Computed values

crystal	symmetry	theory	remark	result	measured
MgHgO₂	R3̄m	rev-vdW-DF2	-	hole effective mass (harmonic mean over directions) 1.347 m₀	-
BaSi₂	P6/mmm	BEEF-vdW	without LO-TO splitting	top zone-centre optical mode 413 cm^-1	BaSi2 (orthorhombic, Pnma): highest zone-centre phonon = 486 cm⁻¹ (film, Raman microscopy)
HfTaNb	Imma	HSE06	-	volume per atom 20 Å³ per atom	-
Sc₄O	Pm3̄m	PBEsol	doubtful	electron-phonon mass enhancement parameter λ 0.920; mean free path of electrons at 300 K 1.176 nm	-
GaAlSb₂	P2₁/m	PBEsol	-	Debye temperature Θ_D from the average sound velocity 250.9 K	-
Sc3SeP2	Immm	PBEsol+U+SOC	-	mean density of states in a window of roughly ±0.2 eV centred on E_F 0.287 states/eV per atom	-
SrCdF₄	I4₁/a	HSE06	-	lowest ω_opt(Γ) (< 0 if imaginary) 48.89 cm^-1	-
Fe₂Co	P3̄m1	mBEEF	-	net magnetic moment μ 2.4 μB per atom	-